Simulation summary

crystal, symmetry, case, measured, theory, remark, enthalpy of formation [eV per atom]
As3GaIn5Sb3, "Cm, monoclinic", -, -, TPSS, -, -0.13
romarchite (tin monoxide), -, -, formation enthalpy -285.8 kJ/mol (romarchite), SevenNet-0 (machine-learned potential), doubtful: it includes the strain energy of another functional's geometry, -1.31
Mo2Si8TaTi, "C222, orthorhombic", -, -, optB88-vdW, doubtful: it includes the strain energy of another functional's geometry, -0.29
AsHgO6Sb, "P312, trigonal", -, -, WC, doubtful: it includes the strain energy of another functional's geometry, -1.11
O5PSb, "C2/c, monoclinic", -, -, LDA, doubtful: it includes the strain energy of another functional's geometry, -2.13
O6SnSr2Ti, "P4mm, tetragonal", -, -, RPBE, doubtful: it includes the strain energy of another functional's geometry, -2.42
ClGe2N, "Pmn2_1, orthorhombic", "2D slab, layer number N = 1", -, MACE-MPA-0 (machine-learned potential), doubtful: it includes the strain energy of another functional's geometry, -0.16
Ge2O8SiSn, "P-1, triclinic", -, -, GGA-PBEsol, -, -1.98
C54 TiSi2, Fddd, -, formation enthalpy -171 kJ/mol (solute-solvent drop calorimetry), r²SCAN, doubtful: it includes the strain energy of another functional's geometry, -0.52
ZnMn2S4, Fd-3m, -, -, PW91, doubtful: it includes the strain energy of another functional's geometry, -0.63
rock-salt SrO, Fm-3m, -, formation enthalpy -141 kcal/mol (rock salt), LDA, -, -3.12
lithium niobate, "C2/c, monoclinic", -, "LiNbO3 (hexagonal, R3c): formation enthalpy -1365.2 kJ/mol (298 K)", MACE-MPA-0+D3(BJ) (machine-learned potential), -, -2.62
HfO8Ti3, "Immm, orthorhombic", -, -, GGA-PBE, -, -3.15
MoS5SeW2, "Cm, monoclinic", -, -, PBE+D3(BJ), -, -0.91
NbS4Te4W3, "R3m, rhombohedral", -, -, PBE+D3(BJ), -, -0.55
C2Si3Sn, "Cm, monoclinic", -, -, rev-vdW-DF2, -, 0.57
BiGeSbTe4, "R3m, rhombohedral", -, -, r2SCAN+rVV10, doubtful: it includes the strain energy of another functional's geometry, -0.14
pyrite-type palladium disulfide, -, -, "PdS2 (Pbca): formation enthalpy -78.21 kJ/mol (298 K, experimental value quoted from the compilation of Kubaschewski et al.)", r²SCAN, doubtful: it includes the strain energy of another functional's geometry, -0.29
GeSb2Se4, "R3m, rhombohedral", "2D slab, layer number N = 1", -, AM05, doubtful: it includes the strain energy of another functional's geometry, -0.26
Mg2S3SeZn2, "P3m1, trigonal", -, -, r2SCAN+SOC, doubtful: it includes the strain energy of another functional's geometry, -1.28
Cl3Cs2HgI3Pd, "Fmm2, orthorhombic", -, -, GGA-PBE, -, -1.06
silver tantalate, "R-3c, rhombohedral", -, -, GGA-PBEsol, -, -2.00
C3SiTi2W2, "P-3m1, trigonal", -, -, GGA-PBEsol, -, -0.50
IMnSbSe2, "C2/m, monoclinic", -, -, MACE-MPA-0 (machine-learned potential), -, -0.43